Calculated properties

PBEsol gives ordered Sc0.6Ga0.4N (#139) a volume of 11 Å3/atom.
PBE+D3(BJ) predicts that ordered InTe0.5Se0.5 (#160) has a wavenumber of the lowest-lying optical phonon at the Brillouin zone centre (negative if imaginary) of 35.10 cm⁻¹.
PET-OMAD-S (machine-learned potential) predicts that Ag6ZnMg (P4/mmm) has a wavenumber of the lowest-lying optical phonon at the Brillouin zone centre (negative if imaginary) of 77.34 cm⁻¹.
r²SCAN gives ordered Ga0.5Al0.5Sb (#12) (biaxially strained by -2% in the (001) plane) (remark: doubtful: the k-mesh, or the interpolation on it, may be too coarse) an average DOS within approximately ±0.2 eV of the Fermi level of 0.323 states/eV per atom and an average electron speed at the Fermi level of 10.43 10⁵ m/s.
WC gives rock salt niobium(IV) carbide (#225) an average DOS within approximately ±0.2 eV of the Fermi level of 0.371 states/eV per atom and an average electron speed at the Fermi level of 8.033 10⁵ m/s.
PBE gives YNi9Cd2 (#194) a cell length a of 4.886 Å and a c lattice constant of 15.78 Å.
rev-vdW-DF2 predicts that W4S3Se4Te (Cm) (+1.6% uniaxial strain along [010]) (remark: doubtful) has an electron effective mass m* of 0.57 m_e.
LDA predicts that CoAg3 (#187) has an average DOS within approximately ±0.2 eV of the Fermi level of 0.893 states/eV per atom, an average electron speed at the Fermi level of 3.788 10⁵ m/s, a spin polarization ratio near the Fermi energy of -65.42 % and a largest atomic spin magnetic moment of 1.759 Bohr magnetons.
PBE gives Y3AlO6 (#146) an electron effective mass m* of 0.52 m_e.
PBE predicts that KSbN2O8 (#148) (biaxially strained by +1.5% in the (0001) plane) has a cell length a of 4.680 Å, a c lattice constant of 23.72 Å, a volumetric mass density of 3.508 g cm⁻³, an average nearest-neighbor distance of 1.557 Å, a shortest N nearest-neighbour distance of 1.241 Å and a largest N–ligand distance in the first coordination shell of 1.241 Å.
LDA predicts that NbWSn2Se8 (#156) (under 6 GPa) has a computed energy band gap of 0.0 eV.
PBE gives M23C6-type Mo2Cr21C6 a largest atomic spin magnetic moment of 0.180 Bohr magnetons.
PBEsol predicts that BaSrPb2O6 (P4/mmm) (remark: doubtful) has an average DOS within approximately ±0.2 eV of the Fermi level of 0.079 states/eV per atom.
mBJ gives ScGa2In3N6 (C2/m) (+3% uniaxial strain along [001]) an electron effective mass m* of 0.19 m_e.
Stillinger-Weber (force field) predicts that Cd7SSe2Te4 (#8) (biaxially strained by -0.8% in the (001) plane) has a volume of 30 Å3/atom.
PBE gives B2 LiHg (uniaxial [110] strain of +1.5%) an average DOS within approximately ±0.2 eV of the Fermi level of 0.304 states/eV per atom, an average electron speed at the Fermi level of 12.08 10⁵ m/s, a strain energy per atom of 0.628 meV atom⁻¹ and a uniaxial stress (tension positive) of 0.782 GPa.
PBEsol gives Cu2CdSnO4 (P-3m1) (+3.6% biaxial strain in the (0001) plane, other dimensions held) an average nearest-neighbor distance of 1.923 Å, a shortest Cu nearest-neighbour distance of 1.766 Å and a largest Cu–ligand distance in the first coordination shell of 1.858 Å.
r²SCAN predicts that CaCdGeP2 (#186) (uniaxial [11-20] strain of -1%) has a volume of 23 Å3/atom.
PBEsol predicts that L1₁-ordered CuPt has a ρλ product along [001] of 15.09 10⁻¹⁶ Ω m².
vdW-DF-cx gives B4N3P (#38) an electron effective mass m* of 0.33 m_e.
CHGNet 0.3.0 (machine-learned potential) predicts that copper magnesium tin sulfide (#164) (under 4 GPa) has a volume of 21 Å3/atom.
LDA gives an isolated sheet of TaInPCl (biaxial in-plane strain ε = +3%) (remark: doubtful) an ionization potential of 4.3 eV.
HSE06 gives lithium metathiogermanate (#9) a computed energy band gap of 3.5 eV.
GFN1-xTB (tight binding) predicts that ordered AlP0.2As0.8 (#160) (biaxially strained by +1% in the (0001) plane) has a volume of 22 Å3/atom.
r2SCAN+rVV10 predicts that ordered W0.5Mo0.5SSe (#187) (uniaxial [1-100] strain of +2%) has a wavenumber of the lowest-lying optical phonon at the Brillouin zone centre (negative if imaginary) of 23.93 cm⁻¹.
PBEsol predicts that PtPb4 (P4/nbm) (at 1.5 GPa) has a volumetric strain of -2.395 %.
PBE gives SrCu2B2O6 (#140) ((100)-plane biaxial strain: +3%, cell clamped out of plane) (remark: not the ground state; doubtful) a largest atomic spin magnetic moment of 0.015 Bohr magnetons, a strain energy per atom of 7.462 meV atom⁻¹ and a ⟨σ_∥⟩ (tension positive) of 4.506 GPa.
PBEsol gives AlTaC2 (#156) (keeping the AlVC2 lattice) an average nearest-neighbor distance of 1.974 Å and a first-shell ⟨d⟩ at the Ta site of 2.025 Å.
PBEsol gives AgNiSeTe (R3m) (at 12 GPa) a cell length a of 3.486 Å, a c lattice constant of 19.51 Å, a volumetric mass density of 9.055 g cm⁻³, an average nearest-neighbor distance of 2.484 Å and a mean distance between the silver site and the 6 closest atoms of 2.760 Å.
GFN1-xTB (tight binding) gives ordered W0.75Mo0.25S2 (#44) a directionally averaged hole effective mass (harmonic mean) of 1.014 m_e.
PBE gives CrMoN2 (#194) (biaxially strained by +1.2% in the (0001) plane) an average DOS within approximately ±0.2 eV of the Fermi level of 0.663 states/eV per atom, a strain energy per atom of 5.924 meV atom⁻¹ and a ⟨σ_∥⟩ (tension positive) of 7.739 GPa.
PBE predicts that beta-cristobalite silicon dioxide (#122) (biaxially strained by +1% in the (001) plane) (remark: without LO-TO splitting) has a top zone-centre optical mode of 1108 cm⁻¹. Measurements on unstrained SiO2 (P42/mnm) find a highest zone-centre phonon of 966.2 cm⁻¹ (Raman).